TmAg2SbS4 (C2) | HSE06 (remark: 4f levels left out) | calculated band gap: 1.53 eV
weberite-type La3TaO7 (Cmcm) | a fit to the RPA's screening (on r²SCAN's bands) | inverse range of the screening: 1.40 Å⁻¹
PbGe4S5 (P3m1) | vdW-DF3-opt2 | volume: 21.8 Å³ per atom
ReTc5Sn2As12 (Fmm2) | r²SCAN | electronic permittivity: 24.37
HfS2 (P42/mnm) | r²SCAN+rVV10 (remark: without LO-TO splitting) | highest zone-center phonon: 426 cm⁻¹; vs measured: HfS2 (P-3m1): highest zone-centre phonon = 338 cm⁻¹ (Raman at room temperature)
CsIn3O5 (Pmmm) | r²SCAN | formation energy: -1.72 eV per atom
LiGa2Al2 (I4/mmm) | r²SCAN | energy above competing phases: 17 meV/atom | states at Fermi level: 0.17 per eV per atom
BaPd2P4 (I4/mmm) | r²SCAN, for the best-conducting or the mean polarisation | energy of the lowest plasmon for the best-conducting or the mean polarisation: 14.06 eV